Simulation summary

Pb₂AlBiO₆ (Fm-3m) by MACE-MPA-0 (machine-learned potential) → ΔHf -1.53 eV per atom
ScNi₄Zn (F-43m) by r2SCAN meta-GGA → ΔHf -0.39 eV per atom
Sn2S3Te (P3m1) by rev-vdW-DF2 → ΔHf -0.36 eV per atom
PuPt (Pm-3m) by MACE-MPA-0 (machine-learned potential) → ΔHf -0.84 eV per atom
Ni2CuIn2 (P3m1) by r2SCAN meta-GGA → ΔHf -0.07 eV per atom
MgHfRh4Zn2 (I4mm) by OFR2 (remark: doubtful: it includes the strain energy of another functional's geometry) → ΔHf -0.66 eV per atom
CaYSe2 (R-3m) by MS0 → ΔHf -1.99 eV per atom
VMo₅Ge₂ (P-4m2) by r²SCAN+rVV10 (remark: doubtful: it includes the strain energy of another functional's geometry) → ΔHf -0.24 eV per atom
Cs₂AuI₃Br₂ (P-1) by r2SCAN meta-GGA → ΔHf -1.18 eV per atom
CaZnGa3 (I-4m2) by PET-MAD-S 1.6 (machine-learned potential) → ΔHf -0.43 eV per atom
B2 CoFe by DFT (PBEsol) → ΔHf -0.03 eV per atom
yttrium iron garnet (Y₃Fe₅O₁₂) by DFT (PBEsol) (remark: doubtful) → ΔHf -2.16 eV per atom; vs lab value: formation enthalpy -4980 kJ/mol (cubic garnet, powder, 298 K, oxide melt drop solution calorimetry)
In₅BSb₆ (C222) by DFT (PBEsol) → ΔHf 0.07 eV per atom
BaFeCoP₂ (C2) by BEEF-vdW (remark: doubtful: it includes the strain energy of another functional's geometry) → ΔHf -0.82 eV per atom
Sc₂RuNi (Fm-3m) by rSCAN (remark: doubtful: it includes the strain energy of another functional's geometry) → ΔHf -0.59 eV per atom
ScGe₃BiTe₆ (R3m) by DFT-LDA → ΔHf -0.35 eV per atom